Computed values

[DFT-PBEsol] Ba2TiNbS6 in P-3m1, -0.8% uniaxial strain along [1-100]: ΔE vs. the undeformed cell = 0.411 meV/atom, uniaxial stress (tension positive) = -0.635 GPa
[DFT (LDA)] copper(II) chloride (CuCl₂) in Pnnm, -1% equibiaxial strain in (010) (remark: doubtful): volume per atom = 19.4 Å3/atom [observed: unstrained CuCl2 (C2/m): volume 21.92 Å³/atom (diffraction)]
[DFT (LDA)] C40 tantalum disilicide, -1.5% equibiaxial strain in (11-20): theoretical electronic band gap = 0.00 eV [observed: unstrained TaSi2 (P6422): band gap 0 eV (a metal, no gap)]
[DFT (LDA)] pyrite-type magnesium peroxide, +1% equibiaxial strain in (110): static εr = 6.3
[PBE+U] Eu3Pd5Si in Imma: volume per atom = 21.4 Å3/atom
[DFT-PBEsol] CdHgAsBr in R3m: unit-cell parameter a = 4.462 Å, c = 21.46 Å, calculated density = 6.299 g/cm3, mean NN distance = 2.634 Å, shortest Cd–neighbor distance in the first coordination shell = 2.590 Å, largest Cd–ligand distance in the first coordination shell = 2.590 Å
[DFT-PBEsol] Ta₃SnS₆ in P6₃/mcm: volume per atom = 20.6 Å3/atom
[MS2] spinel nickel cobaltite in Fd-3m (remark: doubtful: it includes the strain energy of another functional's geometry): E_form = -1.41 eV atom⁻¹
[PBE+D3(BJ)] NbTe2 in Pa-3: E_form = -0.04 eV atom⁻¹
[DFT-PBE] AgSn₂Sb₂ in P-3m1, at p = 2 GPa: unit-cell parameter a = 3.300 Å, c = 26.38 Å, calculated density = 7.863 g/cm3, mean NN distance = 3.148 Å, average of the 6 shortest interatomic distances from the Ag site = 2.921 Å
[vdW-DF-cx] PtNi₃Ge₄ in Pm, +1.5% equibiaxial strain in (001): DOS at the Fermi level = 0.328 states/eV per atom
[AM05] ordered Zr₀.₅Ti₀.₅O₂ in Pmma, -4.5% equibiaxial strain in (001): ΔE vs. the undeformed cell = 42.86 meV/atom, average in-plane stress (tensile positive) = -11.84 GPa
[DFT-PBEsol] ferroelectric orthorhombic hafnium oxide, +1% equibiaxial strain in (001) (remark: doubtful: the k-points may have missed a band edge, or a crossing of bands): electron effective mass m* = 1.96 m_e
[DFT (LDA)] YAlB₂N₄ in P3m1 (remark: doubtful: it includes the strain energy of another functional's geometry): E_form = -0.68 eV atom⁻¹
[HSE06@PBE] In3GaTe2Se2 in P3m1, +0.8% biaxial strain in the (0001) plane (remark: doubtful: a single step from semilocal orbitals may not be sound here): theoretical electronic band gap = 0.27 eV
[DFT-r2SCAN] LaSbFe₂O₆ in R32 (remark: doubtful: it includes the strain energy of another functional's geometry): E_form = -1.96 eV atom⁻¹